Calculations on fluorite-type Al2Cu ((001) biaxial strain, ε = -1%) with DFT (LDA) (remark: without LO-TO splitting) yield a maximum zone-center phonon frequency (no LO-TO splitting) of 309 1/cm.
Calculations on Fe1 Ga2 S4 (space group P-42m, tetragonal) with PET-OMat-S (machine-learned potential) (remark: not the ground state; without LO-TO splitting) yield a maximum zone-center phonon frequency (no LO-TO splitting) of 324 1/cm.
With MEAM (force field), we obtain for hexagonal close-packed Li (remark: without LO-TO splitting) a maximum zone-center phonon frequency (no LO-TO splitting) of 252 1/cm.
With DFT-PBEsol, we obtain for C1 Si1 (space group P3m1, trigonal) (remark: without LO-TO splitting) a maximum zone-center phonon frequency (no LO-TO splitting) of 920 1/cm. When C1 Si1 (3C (zinc blende), F-43m) is measured, the highest zone-centre phonon is 797.5 cm⁻¹ (292 K, FTIR reflectance).
Calculations on GaAl3N4 (space group P3m1) (-0.5% biaxial strain in the (0001) plane) with DFT-PBEsol (remark: without LO-TO splitting) yield a maximum zone-center phonon frequency (no LO-TO splitting) of 811 1/cm.
With PET-MAD-S 1.6 (machine-learned potential), we obtain for ordered Hf0.5Zr0.5B (space group Pmc21, orthorhombic) (remark: without LO-TO splitting) a maximum zone-center phonon frequency (no LO-TO splitting) of 668 1/cm.
Calculations on vacancy-ordered double perovskite Cs2TeI6 with DFT-PBEsol (remark: without LO-TO splitting) yield a maximum zone-center phonon frequency (no LO-TO splitting) of 164 1/cm.
With DFT (LDA), we obtain for 2H-Si (remark: without LO-TO splitting) a maximum zone-center phonon frequency (no LO-TO splitting) of 514 1/cm. Measurements on it find a highest zone-centre phonon of 516 cm⁻¹ (4-layer polytype, powder, Raman at room temperature).
With PET-MAD-S 1.6 (machine-learned potential), we obtain for Ag1 In1 La2 Sb4 (space group P-4m2, tetragonal) (remark: without LO-TO splitting) a maximum zone-center phonon frequency (no LO-TO splitting) of 144 1/cm.
Calculations on ordered InP0.5Sb0.5 (space group P3m1, trigonal) with PET-OMat-S (machine-learned potential) (remark: without LO-TO splitting) yield a maximum zone-center phonon frequency (no LO-TO splitting) of 274 1/cm.
Calculations on dhcp Al with MEAM (force field) (remark: without LO-TO splitting) yield a maximum zone-center phonon frequency (no LO-TO splitting) of 307 1/cm.
Calculations on In1 Sb1 Se3 (space group R3m, rhombohedral) ((0001) biaxial strain, ε = +1.5%) with rVV10 (remark: without LO-TO splitting) yield a maximum zone-center phonon frequency (no LO-TO splitting) of 184 1/cm.
Calculations on HgZnS2 (space group P63mc) with PET-MAD-S 1.6 (machine-learned potential) (remark: without LO-TO splitting) yield a maximum zone-center phonon frequency (no LO-TO splitting) of 322 1/cm.
Calculations on B4 Nb1 Sc1 (space group Pmmm, orthorhombic) with MACE-MPA-0 (machine-learned potential) (remark: without LO-TO splitting) yield a maximum zone-center phonon frequency (no LO-TO splitting) of 786 1/cm.
With vdW-DF2, we obtain for trigonal Te (space group P3221, trigonal) (biaxially strained by -2.25% in the (0001) plane, cell otherwise fixed) (remark: doubtful: it relaxed to a cell whose proportions differ from the given one's by over 8%; without LO-TO splitting) a maximum zone-center phonon frequency (no LO-TO splitting) of 119 1/cm. Experiment gives unstrained Te (trigonal, P3121) a highest zone-centre phonon of 140 cm⁻¹ (300 K, Raman scattering).
With PET-OMat-S (machine-learned potential), we obtain for Bi1 Co2 Sb1 Zr2 (space group R3m, rhombohedral) (remark: without LO-TO splitting) a maximum zone-center phonon frequency (no LO-TO splitting) of 231 1/cm.